First-principles data

| Formula | Space group | Case | Functional | Computed smallest direct gap [eV] | observed |
|---|---|---|---|---|---|
| Sc4GeO8 | C2/m | - | HISS | 6.340 | - |
| Ag2HgGeTe4 | I-42m | (100) surface, 15.8 Å film | HSE12s | 1.058 | - |
| AgBiSe3Sr | P2_1/m, no. 11 | (0 1 0) face, 4.2 Å thick | GGA-PBEsol | 1.550 | - |
| wolframite-type NbO4Sc | P2/c, no. 13 | (1 1 0) face, 3.7 Å thick | HSE | 5.008 | bulk NbO4Sc (monoclinic wolframite-type, P2/c): band gap = 4.8 eV (powder, UV-vis diffuse reflectance) |